Simulation summary

LaCa₄B₃O₁₀ (Cm), at 5 GPa / evGW0@r2SCAN / calculated minimum vertical band gap 7.166 eV
ordered Ga₀.₇₅Al₀.₂₅P₀.₅As₀.₅ (P3m1), +1.6% uniaxial strain along [1-100] / r²SCAN / a 3.965 Å / unit-cell parameter c 12.90 Å / ρ 4.279 g/cc / average distance from each atom to its closest neighbor 2.393 Å / minimum first-shell distance around Al 2.393 Å / maximum distance from Al to its first-shell neighbors 2.466 Å
ordered Sc₀.₅In₀.₂₅Ga₀.₂₅N (P2/m), +0.8% biaxial strain in the (001) plane / LDA / calculated E_gap 1.37 eV
W₃TaTi₂ (Cmmm) / r²SCAN / calculated E_gap 0.00 eV
CuSiSO₂ (Pmc2₁), at 2 GPa / r2SCAN+D3(BJ) / electronic density of states near the Fermi level (within about 0.2 eV) 0.294 states/eV per atom / spin polarization ratio near the Fermi energy -72.45 %
CoCuAl (I4mm), -2.4% uniaxial strain along [110] / GGA-PBEsol / mean atomic volume 11.4 Å³/atom
TlYK₂I₆ (R3) / GGA-PBEsol / mean atomic volume 45.2 Å³/atom
GeS2 (I-42d), +2.4% uniaxial strain along [110], other dimensions held / HSE / calculated E_gap 3.88 eV; vs expt.: unstrained GeS2 (phase not stated): band gap 3.4 eV
RuSr₂ (Fm3̄m) / r²SCAN / mean atomic volume 31.3 Å³/atom
Y₃S₂ (R3̄m) / rev-vdW-DF2 / electronic density of states near the Fermi level (within about 0.2 eV) 0.935 states/eV per atom
ordered BeHg₀.₅Zn₀.₅Se₂ (Cm) / GGA-PBEsol / harmonic average of the effective mass of holes over crystal directions 0.277 m_e / VRH shear modulus G 29.83 GPa / Hill Young's modulus E_H 77.63 GPa / ν (Hill average) 0.301 / longitudinal sound velocity v_l (polycrystalline) 4.200 km s⁻¹
AuAg₂ (I4/mmm), +3% biaxial strain in the (001) plane, other dimensions held / MACE-MPA-0 (machine-learned potential) (remark: without LO-TO splitting) / maximum zone-center phonon frequency (no LO-TO splitting) 113 1/cm
ordered Mg₀.₅Zn₀.₅Zr₃O (Fm3̄m) / r2SCAN+rVV10 / electronic density of states near the Fermi level (within about 0.4 eV) 0.889 states/eV per atom
Ni₄LuGe (F4̄3m), on the lattice of LuNi4Sn / HSE12s / electronic density of states near the Fermi level (within about 0.2 eV) 0.534 states/eV per atom
CdBaO₂ (R3̄m) / LDA / mean atomic volume 15.8 Å³/atom; vs expt.: CdBaO2 (Pnma): volume 16.86 Å³/atom (diffraction)
AlIn₂P₃ (C222₁) / HSE12 / calculated E_gap 2.47 eV